Computed values

CuLiS (#194) was studied in r2SCAN (remark: without LO-TO splitting), where its top optical phonon equals 362 cm⁻¹.
Within PET-OMAD-S+D3(BJ) (machine-learned potential), ordered AlSe0.25S0.75 (#156) (remark: without LO-TO splitting) is found to have a top optical phonon of 492 cm⁻¹.
Within PET-OMAD-S (machine-learned potential), As6Ga5In (#156) (remark: without LO-TO splitting) is found to have a top optical phonon of 262 cm⁻¹.
rock-salt AgF (Fm-3m) (+1.2% uniaxial strain along [001]) was studied in LDA (remark: without LO-TO splitting), where its top optical phonon equals 224 cm⁻¹. Experimentally, unstrained AgF (NaCl structure, Fm-3m) has a zone-centre TO phonon of 5.1 THz.
Within PET-MAD-S 1.6 (machine-learned potential), HfTiN2 (Pmmn) (-2% biaxial strain in the (001) plane) (remark: without LO-TO splitting) is found to have a top optical phonon of 589 cm⁻¹.
Within PBEsol, perovskite H3KMg (remark: without LO-TO splitting) is found to have a top optical phonon of 1221 cm⁻¹.
Within Stillinger-Weber (force field), HgCd2S2Se (Imm2) (remark: without LO-TO splitting) is found to have a top optical phonon of 368 cm⁻¹.
Al3Mg (#65) (under biaxial strain of -1.5% in the (001) plane) was studied in PBEsol (remark: without LO-TO splitting), where its top optical phonon equals 344 cm⁻¹.
ordered Si0.5Ge0.5 (#119) was studied in WC (remark: without LO-TO splitting), where its top optical phonon equals 470 cm⁻¹. Measurements on Si0.5Ge0.5 (diamond-type random alloy, Fd-3m) find a highest zone-centre phonon of 490 cm⁻¹ (film, 300 K, Raman scattering).
ordered LiTa0.5Nb0.5O3 (#148) was studied in LDA (remark: without LO-TO splitting), where its top optical phonon equals 912 cm⁻¹.
Within Tersoff (force field), AsGa (uniaxial strain ∥ [001]: -3%) (remark: without LO-TO splitting) is found to have a top optical phonon of 357 cm⁻¹. In the lab, unstrained AsGa (F-43m) shows a highest zone-centre phonon of 267.5 cm⁻¹ (zone-centre TO phonon).
Within PBEsol, ordered Ga0.5Al0.5N (#156) (+2% biaxial strain parallel to (0001), zero out-of-plane strain) (remark: without LO-TO splitting) is found to have a top optical phonon of 673 cm⁻¹.
HfO4Sn (#65) (uniaxial strain ∥ [001]: +1%, transverse dimensions constant) was studied in PBE (remark: without LO-TO splitting), where its top optical phonon equals 728 cm⁻¹.
Within PBEsol, CGeSn2 (#115) (remark: without LO-TO splitting) is found to have a top optical phonon of 475 cm⁻¹.
HfSi (#65) (in the TiSi lattice) was studied in PBE (remark: without LO-TO splitting), where its top optical phonon equals 397 cm⁻¹.
Within PBE, β′-AgZn (Pm-3m) (remark: without LO-TO splitting) is found to have a top optical phonon of 146 cm⁻¹.
CuPt-ordered GaP0.5As0.5 (#160) was studied in GFN1-xTB (tight binding) (remark: without LO-TO splitting), where its top optical phonon equals 303 cm⁻¹.
CsCl-type AuLu was studied in SevenNet-l3i5 (machine-learned potential) (remark: without LO-TO splitting), where its top optical phonon equals 69 cm⁻¹.
Within PBE, Ba2OTe (#156) (pressurized to 1.5 GPa) (remark: without LO-TO splitting) is found to have a top optical phonon of 323 cm⁻¹.
Within non-SCC DFTB (tight binding), ideal β-cristobalite O2Si (remark: without LO-TO splitting) is found to have a top optical phonon of 1277 cm⁻¹. Experimentally, O2Si (rutile (stishovite), P42/mnm) has a highest zone-centre phonon of 967 cm⁻¹ (Raman scattering).
Within PBEsol, HfNa2O4Zn (#12) (applied [010]–[100] shear of +1.2%) (remark: without LO-TO splitting) is found to have a top optical phonon of 603 cm⁻¹.
Within PET-MAD-S 1.6 (machine-learned potential), phenacite-type Ge3N4 (remark: without LO-TO splitting) is found to have a top optical phonon of 899 cm⁻¹. In the lab, Ge3N4 (Fd-3m) shows a highest zone-centre phonon of 856 cm⁻¹ (powder, Raman spectroscopy).
CdO4SiZn (#74) was studied in MACE-MPA-0 (machine-learned potential) (remark: without LO-TO splitting), where its top optical phonon equals 772 cm⁻¹.
hcp Pb was studied in EAM (force field) (remark: without LO-TO splitting), where its top optical phonon equals 71 cm⁻¹.